Mg3Ga2As4 (space group P-3m1)
functional: r²SCAN+rVV10
atomic volume: 22.5 Å³ per atom

Ta5O11 (space group P-4m2)
functional: r²SCAN+rVV10
atomic volume: 12.7 Å³ per atom

MoPtV (space group P4/mmm)
functional: r2SCAN meta-GGA
atomic volume: 15.0 Å³ per atom

KAcNb2O7 (space group Cmc21)
functional: r2SCAN meta-GGA
atomic volume: 13.7 Å³ per atom

K2PtP2 (space group Cmcm)
functional: r2SCAN meta-GGA
atomic volume: 26.4 Å³ per atom

ScTeCl (space group Pmmn)
functional: r²SCANh
atomic volume: 29.9 Å³ per atom

O3PbTe (space group P21/m)
functional: rev-vdW-DF2
atomic volume: 17.2 Å³ per atom
lab value: O3PbTe (C2/c): volume 17.46 Å³/atom (295 K, diffraction)

Ag2GeO3 (space group P212121)
functional: r2SCAN meta-GGA
atomic volume: 14.3 Å³ per atom

Ag2BaSe2 (space group I4/mmm)
functional: r²SCAN+rVV10
atomic volume: 24.5 Å³ per atom

B4OsRe (space group P-6m2)
functional: DFT (PBE)
atomic volume: 9.1 Å³ per atom

B4MoV2 (space group Immm)
functional: DFT (PBE)
atomic volume: 8.9 Å³ per atom

BaIrGaGe2 (space group Imm2)
functional: r2SCAN meta-GGA
atomic volume: 21.6 Å³ per atom

F2INaO2 (space group P2/c)
functional: r²SCAN+rVV10
atomic volume: 15.7 Å³ per atom
lab value: F2INaO2 (Cmcm): volume 15.43 Å³/atom (293 K, diffraction)

Cs2F6NaSb (space group Fm-3m)
functional: r2SCAN meta-GGA
atomic volume: 18.7 Å³ per atom

As2CuMn (space group P-3m1)
functional: r2SCAN meta-GGA
atomic volume: 16.2 Å³ per atom

AsCa2Te4Tl (space group P21/m)
functional: r2SCAN meta-GGA
atomic volume: 32.3 Å³ per atom